In experiments on CsCaF3 (Pm-3m), the shear modulus is 30.6 GPa (Voigt average of measured elastic constants), the C11 is 102 GPa, the C12 is 25.3 GPa and the C44 is 25.5 GPa. PET-OMat-S (machine-learned potential) gives cubic perovskite cesium calcium fluoride (No. 221) a Hill shear modulus of 27.06 GPa, a Young's modulus E in the Hill approximation of 68.11 GPa, an elastic modulus C<sub>11</sub> of 91.83 GPa, an elastic modulus C<sub>12</sub> of 24.61 GPa, an elastic modulus C<sub>44</sub> of 23.40 GPa and a Poisson's ratio ν<sub>H</sub> in the Hill approximation of 0.259.